Task: estimate the PET-OMat-S (machine-learned potential) result for CuTe4Y5 (space group I4/m, #87).
Answer: volume 28.4 Å3/atom

Q: What does HISS give for ordered HfTe1.75S0.25 (space group P3m1, #156) (remark: doubtful: it includes the strain energy of another functional's geometry)?
A: The mixing energy relative to HfS2 and HfTe2 in the P-3m1 structure is 8.325 meV/atom.

Task: estimate the SevenNet-0 (machine-learned potential) result for Pd2Co2Ni2SiGe2 (space group Pm).
Answer: bulk modulus 175 GPa

Task: estimate the optB86b-vdW result for the (001) surface of YZr2N3 (space group I4/mmm) (13.9 Å film) (remark: doubtful).
Answer: E_vac − EF 2.57 eV

Task: estimate the PET-OMat-S (machine-learned potential) result for a neutral vacant tantalum site (site 1 of 3) in a sheet of Se8Ta3W (relative to the pure elements, supercell of 36 atoms).
Answer: ΔEf 4.68 eV

Q: What does PET-OMat-S (machine-learned potential) give for Rh2ScZr (space group Fm-3m, #225)?
A: The lowest zone-centre optic mode frequency (negative when imaginary) is 111.0 1/cm.

Q: What does PET-OMat-S+D3(BJ) (machine-learned potential) give for Mo3Se4Te4W (space group Cm, #8)?
A: The volume is 21.8 Å3/atom.

Q: What does r²SCAN give for a substitutional zirconium impurity at the hafnium site in Al2C3HfTi4 (space group R3m, #160) (1 out of 4)?
A: The cell parameter a is 3.111 Å, the length of lattice vector c is 49.07 Å, the average distance from the dopant site to its 3 nearest neighbors is 2.261 Å and the relative change in mean atomic volume is 0.280 %.

Q: What does PBEsol+DMFT give for the (311) surface of L12 Ni3Fe (space group Pm-3m) (5.3 Å film)?
A: The calculated band gap is 0.00 eV.

Task: estimate the HSE result for a SSeTeZn3(100) slab (space group Imm2, #44) (film thickness 4.0 Å).
Answer: electron affinity χ 2.91 eV

Q: What does HSE give for the (010) surface of Ga2S2Te (space group Cc) (13.9 Å film)?
A: The ionization potential is 6.07 eV.

Task: estimate the r²SCAN result for a substitutional tin impurity at the indium site (site 6 of 7) in As2In7P4Sb (space group Imm2, #44) (1 out of 14).
Answer: calculated E_gap (HOMO-LUMO) 0.000 eV

Task: estimate the r²SCAN result for Ga substituting for Pb (site 2 of 7) in Pb7S3Se3Te (space group P1) (1 in 14).
Answer: ΔE_sub 1.06 eV

Q: What does r2SCAN+D3(BJ)-ATM give for a neutral vacant palladium site in Na2O3Pd (space group C2/m, #12) (36-atom supercell)?
A: The total spin moment ms of the cell is 4 μB and the maximum atom-resolved spin moment is 0.563 μB.

Q: What does r²SCAN give for Al4GeRh (space group I41/amd, #141)?
A: The formation energy per atom is -0.47 eV atom⁻¹.

Task: estimate the r²SCAN result for PdS6Zr2 (space group P-1, #2) (remark: doubtful).
Answer: CBM effective mass 0.42 m_0

Q: What does LDA give for the (101) surface of MoPt (space group P4/mmm) (4.5 Å film) (remark: doubtful: it includes the strain energy of another functional's geometry)?
A: The surface energy σ is 2.52 J m-2.

Q: What does GGA-PBEsol give for benitoite-type BaO9Si4?
A: The median energy of optical transitions is 12.18 eV.

Task: estimate the HSE result for a BeHgS2(110) slab (space group I-42d, #122) (film thickness 5.8 Å).
Answer: calculated band gap 3.23 eV

Task: estimate the WC result for a substitutional magnesium impurity at the calcium site in scheelite-type calcium molybdate (space group I41/a, #88) (1 out of 8).
Answer: calculated widest DOS gap near the Fermi level EF 3.155 eV and calculated E_gap (HOMO-LUMO) 3.155 eV
In the lab, undoped CaMoO4 (tetragonal scheelite, I41/a) shows a band gap of 3.79 eV (powder, UV-vis diffuse reflectance).

Q: What does r2SCAN+rVV10 give for a Ni3Sr2(10-10) slab (space group P-3m1, #164) (film thickness 3.5 Å)?
A: The surface energy σ is 1.25 J m-2.

Task: estimate the HSE result for CaLaSe2 (space group I41/amd).
Answer: N(E) within ~0.2 eV of EF 0.333 states/eV per atom

Task: estimate the optB88-vdW result for a substitutional zinc impurity at the mercury site in HgPPd5 (space group P4/mmm, #123) (1 out of 4).
Answer: N(E) within ~0.4 eV of EF 0.424 states/eV per atom

Q: What does HSE06+D3(BJ) give for Mo4SSe6Te (space group P3m1, #156)?
A: The calculated widest DOS gap near the Fermi level EF is 0.606 eV and the calculated E_gap (HOMO-LUMO) is 0.606 eV.

Q: What does r²SCAN give for an ordered Ba0.75Sr0.25(001) slab (space group Cmcm, #63) (film thickness 13.7 Å)?
A: The E_vac − EF is 2.43 eV.

Task: estimate the r²SCAN result for a (010)-oriented surface of PbO2 (lead dioxide) (space group Pnnm, #58) (film thickness 12.5 Å).
Answer: electron affinity χ 7.48 eV

Task: estimate the r²SCAN result for Zn substituting for Fe in NbFe2 (space group Fd-3m) (1 in 16).
Answer: N(E) within ~0.4 eV of EF 1.010 states/eV per atom, spin polarization ratio near the Fermi energy 26.67 % and maximum atom-resolved spin moment 2.458 μB

Task: estimate the r²SCAN result for As3Cu4La4P (space group Imm2, #44).
Answer: N(E) within ~0.4 eV of EF 0.584 states/eV per atom and mixing energy relative to LaCuP and LaCuAs in the P63/mmc structure 2.369 meV/atom

Task: estimate the r²SCAN result for neutral carbon at an interstitial site in ordered ScSe0.5S0.5 (space group R3m, #160) (52-atom supercell).
Answer: largest atomic shift in the host crystal 0.280 Å

Task: estimate the HSE result for a neutral hafnium-on-niobium antisite defect in Hf4N4Nb (space group I4/m, #87) (36-atom supercell).
Answer: N(E) within ~0.4 eV of EF 0.254 states/eV per atom

Task: estimate the r²SCAN result for a (101) film of EuAgSeF (about 11 Å thick, with S for the outermost Se) (remark: doubtful).
Answer: E_vac − EF 3.55 eV

Q: What does r²SCAN give for Sc2Se2Te (space group Immm)?
A: The hole conductivity effective mass (directional harmonic mean) is 0.256 m_0.